Calculated properties

Crystal & Symmetry & observed & Method & Remark & Calculated band gap [eV] \\
\hline
AuK$_2$Sb & Cmcm & - & HSE06 with spin-orbit coupling & - & 1.4 \\
O$_9$Te$_2$V$_2$ & Fdd2 & optical gap = 2.0 eV (roughly, from the cutoff near 620 nm, at an unstated temperature, by optical transmission, on a single crystal) & r2SCAN+rVV10 & - & 2.5 \\
NiPr$_2$Zn & P2$_1$/m & - & r2SCAN & 4f levels left out & 0.0 \\
NaSn$_2$Te$_3$ & Pnma & - & HSE06 & - & 0.0 \\
alpha'-O$_4$SiSr$_2$ & Pnma & - & HSE06 & - & 6.2 \\
Ag$_2$CdS$_2$Se$_2$Si & C2 & - & HSE06 & - & 1.7 \\
Cd2Sb2O7 & Imma & - & HSE06 & - & 2.6 \\
As$_2$CuO$_6$ & C2/m & - & r2SCAN & - & 0.9 \\